formula  symmetry  case  theory  remark  result  observed
Ta2NbP3  P-62m  -  PBEsol  -  formation energy -1.0 eV per atom  -
Sc$_5$Mn$_2$Cd$_4$  Pbam, no. 55  -  PBE  -  largest spin moment on one atom 2.990 μB  -
Cd$_2$SeTe  R3m, no. 160  biaxial ε$_∥$ = -1.5%, (0001) plane  PBEsol  -  lowest optical phonon at the zone centre (negative if imaginary) 27.00 cm⁻¹  -
SnGeSe$_2$  Pmn2$_1$, no. 31  biaxial ε$_∥$ = +1.6%, (010) plane  GW (G0W0 from PBE)  -  calculated smallest direct gap 1.190 eV  -
wurtzite ZnS  -  biaxial ε$_∥$ = +1%, (0001) plane  PBE  -  lattice constant a 3.885 Å; lattice constant c 6.272 Å; density 3.948 g/cm³; mean distance to the nearest neighbour 2.366 Å; shortest distance from Zn to its first shell of neighbours 2.366 Å; longest distance from Zn to its first shell of neighbours 2.371 Å  unstrained ZnS (wurtzite 2H, P63mc): density 4.09 g/cm³ (X-ray density); unstrained ZnS (wurtzite, P63mc): a = 3.811, c = 6.234 Å (from (10-10) surface unit mesh, LEED intensity analysis)
Cs2LiFeF6  P-3m1  on the lattice of Rb2LiFeF6  PBE+U  -  largest spin moment on one atom 4.256 μB  -
CdSnBr$_6$  -  two-dimensional (2D) nanosheet  LDA+U  -  ionization potential 7.2 eV  -
hcp Hf  P6$_3$/mmc, no. 194  -  RPBE  without LO-TO splitting  highest zone-center phonon frequency 99 cm⁻¹  -
Sn$_3$SSe$_2$  P$\bar{3}$m1, no. 164  using the Pb$_3$SSe$_2$ cell parameters  PBEsol  -  mean distance to the nearest neighbour 3.004 Å; mean distance from the Sn site to its 6 nearest neighbours 3.017 Å  -
LiC  Immm, no. 71  uniaxially strained by +3% along [001], zero transverse strain  PBE  -  energy relative to the unstrained cell 1.997 meV/atom; uniaxial stress, positive in tension 2.470 GPa  -
Hf$_2$NbTi$_3$C$_6$  C2/m, no. 12  biaxial ε$_∥$ = -3.6%, (001) plane  PBEsol  -  density of states within about 0.4 eV of the Fermi level 0.212 states/eV per atom  -
TiNiGe$_2$  Pmn2$_1$, no. 31  biaxial ε$_∥$ = -0.75%, (001) plane  r2SCAN  -  lattice constant a 3.830 Å; lattice constant b 5.876 Å; lattice constant c 5.183 Å; density 7.169 g/cm³; mean distance to the nearest neighbour 2.433 Å; shortest distance from Ni to its first shell of neighbours 2.386 Å  -
Ge$_3$Si$_3$N$_8$  Pm, no. 6  ε_[100] = +1.5%, uniaxial  PBE  -  volume 12 Å³ per atom  -
Ag2PbO2  C2/c  -  PBE  -  mean electron effective mass 0.58 electron masses  -
ZrTiO4  I-4m2  +3% uniaxial strain along [001], other dimensions held  PBE  without LO-TO splitting  highest zone-center phonon frequency 617 cm⁻¹  unstrained ZrTiO4 (alloy, Pbcn): highest zone-centre phonon 799 cm⁻¹ (Raman spectroscopy)
TlVO$_2$F$_2$  P2$_1$, no. 4  -  PBE+U  -  net magnetic moment 0.0 μB per atom  -